Computed values

| compound | symmetry | case | method | volume per atom [Å³ per atom] | experiment |
|---|---|---|---|---|---|
| tetragonal PbTiO3 | P4mm | -1% biaxial strain in the (110) plane | GGA-PBEsol | 12.5 | unstrained PbTiO3 (P4mm): volume = 12.67 Å³/atom (158 K, diffraction) |